{"formula": "PbBi2Nb2O9", "sg": "Cmc21", "xc": "hybrid DFT (HSE06)", "calculated smallest direct gap [eV]": 4.08, "mass density [g/cm^3]": 7.97, "decomposition energy ΔE_d (compound minus competing phases) [meV/atom]": 5}
{"formula": "CaZn2P2", "sg": "P-3m1", "xc": "hybrid DFT (HSE06)", "calculated smallest direct gap [eV]": 1.88, "mass density [g/cm^3]": 4.01, "decomposition energy ΔE_d (compound minus competing phases) [meV/atom]": -108}
{"formula": "BaP2", "sg": "P21/c", "xc": "hybrid DFT (HSE06)", "calculated smallest direct gap [eV]": 1.15}
{"formula": "HgGa4Sb4Te", "sg": "R3m", "xc": "hybrid DFT (HSE06)", "calculated smallest direct gap [eV]": 0.57}
{"formula": "Zn2SiTe4", "sg": "I-4", "xc": "hybrid DFT (HSE06)", "calculated smallest direct gap [eV]": 1.78, "calculated SOC-corrected band gap [eV]": 1.40}
{"formula": "yttrium aluminium monoclinic (Y4Al2O9)", "xc": "hybrid DFT (HSE06)", "calculated smallest direct gap [eV]": 6.08}
{"formula": "InGa3Te4", "sg": "I422", "xc": "hybrid DFT (HSE06)", "calculated smallest direct gap [eV]": 0.36}
{"formula": "GaAl2N3", "sg": "Cm", "xc": "hybrid DFT (HSE06)", "calculated smallest direct gap [eV]": 4.68, "calculated SOC-corrected band gap [eV]": 4.68, "experiment": "GaAl2N3 (alloy, P63mc): band gap 4.87 eV (film, optical transmittance and reflectance)"}
{"formula": "Sr7HfN6", "sg": "Pbcn", "xc": "hybrid DFT (HSE06)", "calculated smallest direct gap [eV]": 2.04}
{"formula": "CuNi3O6", "sg": "P-1", "xc": "r2SCANh", "calculated smallest direct gap [eV]": 0.42, "mass density [g/cm^3]": 5.46, "decomposition energy ΔE_d (compound minus competing phases) [meV/atom]": 92}
{"formula": "orthorhombic indium(III) molybdate", "xc": "r2SCAN+U", "calculated smallest direct gap [eV]": 4.51}
{"formula": "Na2MgSnS4", "sg": "I-4", "xc": "hybrid DFT (HSE06)", "calculated smallest direct gap [eV]": 3.49, "calculated SOC-corrected band gap [eV]": 3.49}